Crystal, Symmetry, Functional, V/N [Å^3/atom], lab value
Ti₂CN, #12, DFT-PBEsol, 9.6, -
galena (PbS), Fm-3m, r2SCAN+rVV10, 26.1, volume 26.15 Å³/atom (diffraction)
ScLi₂SbS₄, #12, DFT-PBEsol, 18.6, -
Zr2Ta3, R-3m, EAM (force field), 19.8, -